First-principles data

Crystal	Symmetry	System	Functional	Remark	Result	experimental value
ScZrRuCo	F-43m	-	PET-OMat-S (machine-learned potential)	-	softest optical mode frequency at q = 0 (negative if unstable) 171.3 cm⁻¹	-
VZrS3Se	Cm	-	r2SCAN+D3(BJ)	-	average distance from the V site to its 6 nearest neighbors 2.452 Å	-
Ba2ZnO2Br2	C2/m	-	DFT (PBEsol)	-	total (electronic + ionic) dielectric constant 11.8	-
hexagonal WP	P-6m2, #187	-	DFT (PBEsol)	-	compression modulus 259 GPa	-
RbK5P2	P3m1	-	DFT (PBEsol)	-	volume per atom 35.0 Å³ per atom	-
tetragonal Ta2CoRu5	I4/mmm, #139	-	DFT-LDA	-	volume per atom 13.7 Å³ per atom	-
tetragonal Rb2AuH5	I4mm, #107	-	PBEsol+D3(BJ)	without LO-TO splitting	highest-frequency Γ mode without LO–TO splitting 2033 cm⁻¹	-
trigonal Mg3Mn2HgS6	P3m1, #156	-	PBEsol+SOC	not the ground state	net magnetic moment μ 0.83 μ_B/atom	-
CsSrH2F	P4/mmm	-	r2SCAN meta-GGA	-	softest optical mode frequency at q = 0 (negative if unstable) 44.72 cm⁻¹; average electronic part of the relative permittivity 2.742; static refractive index n(0) averaged over directions 1.656; optical anisotropy Δn (ne − no) -0.012	-
tetragonal SrMgAg5	I-4m2, #119	-	DFT-LDA	doubtful: it includes the strain energy of another functional's geometry	formation energy from the elements -0.20 eV atom⁻¹	-
cubic ordered Ta0.5Nb0.5Mo	Fm-3m, #225	-	rSCAN	doubtful	D(E) averaged from about 0.2 eV below to about 0.2 eV above EF 0.615 states/eV per atom	-
monoclinic Cd2VO4	C2/m, #12	-	HSE12	-	net magnetic moment μ 0.14 μ_B/atom	-
monoclinic Li2YScSe2S2	P2/m, #10	-	EV93	-	theoretical bandgap energy 1.79 eV	-
rhombohedral BiInSb2Te6	R3m, #160	-	rVV10	-	volume per atom 34.2 Å³ per atom	-
Ti3Rh2Ag	P4/mmm	-	HSE06 hybrid DFT	-	theoretical bandgap energy 0.00 eV	-
hexagonal NaBrF2	P6_3/mmc, #194	uniaxially strained by -1.5% along [0001]	HSE06 hybrid DFT	-	theoretical minimum direct energy gap 3.277 eV	-
rhombohedral InAl4AsSb4	R3m, #160	uniaxially strained by +1.5% along [11-20]	r2SCAN meta-GGA	-	elastic strain energy 1.635 meV/atom; stress along the uniaxial loading direction (positive for tension) 1.186 GPa	-
orthorhombic TaCoAl	Imma, #74	-	DFT-LDA	-	D(E) averaged from about 0.2 eV below to about 0.2 eV above EF 1.175 states/eV per atom	-
triclinic BaCu2SiS3Se	P1, #1	in the BaCu2GeS3Se lattice	AK13	-	theoretical minimum direct energy gap 2.014 eV	-
GeO2	Pna21	+1% uniaxial strain along [100]	r2SCAN meta-GGA	-	softest optical mode frequency at q = 0 (negative if unstable) 88.47 cm⁻¹; average electronic part of the relative permittivity 2.677; static refractive index n(0) averaged over directions 1.636	unstrained GeO2 (P42/mnm): electronic permittivity = 4.1 (in the basal plane); unstrained GeO2 (amorphous): refractive index = 1.607 (at 589 nm)
K2Li2SeS	Imma	-	vdW-DF-cx	-	volume per atom 23.0 Å³ per atom	-
rhombohedral CrWCl6	R-3, #148	-	r2SCAN meta-GGA	not the ground state; doubtful: the run may have ended in a false, metastable or unconverged electronic or spin state	D(E) averaged from about 0.4 eV below to about 0.4 eV above EF 0.777 states/eV per atom; spin polarization near EF -10.31 %; largest atomic spin magnetic moment 3.403 μB	-
orthorhombic V2B3	Cmcm, #63	(001)-plane biaxial strain: +2%	HSE06 hybrid DFT	-	D(E) averaged from about 0.2 eV below to about 0.2 eV above EF 0.306 states/eV per atom; elastic strain energy 14.27 meV/atom; average in-plane stress (σxx + σyy)/2 (tensile > 0) 13.59 GPa	-
cubic KSrAs	F-43m, #216	-	RS-DDH	-	theoretical bandgap energy 1.89 eV	-
RuNiCuGa	F-43m	-	DFT (PBEsol)	-	compression modulus 211 GPa	-
tetragonal LaPdZnGe2	I-4m2, #119	-	r2SCAN meta-GGA	-	formation energy from the elements -0.77 eV atom⁻¹	-
trigonal Pb4Cd2Se5Te	P-3m1, #164	+1.5% biaxial (0001) strain at constant perpendicular cell length	HSE06 hybrid DFT	without LO-TO splitting	highest-frequency Γ mode without LO–TO splitting 149 cm⁻¹	-
orthorhombic RhB2	Pmmn, #59	-	r2SCAN meta-GGA	-	theoretical bandgap energy 0.00 eV	-
orthorhombic TaMoAuPt	Pmmm, #47	-	DFT (PBEsol)	-	theoretical bandgap energy 0.00 eV	-
Cu3N	Pm-3m	+1.6% biaxial strain in the (110) plane	MACE-MPA-0 (machine-learned potential)	-	volume per atom 14.1 Å³ per atom	unstrained Cu3N (Pm-3m): volume = 13.87 Å³/atom (diffraction)
monoclinic CsLiSnBr2Cl4	C2, #5	-	DFT (PBEsol)	-	effective mass of electrons 0.97 m_0	-
orthorhombic Ta2O5	Pmmn, #59	-	HSE06+BSE	-	RI at 589 nm (incl. excitons) 2.266	Ta2O5 (phase not stated): refractive index = 2.27 (at 488 nm)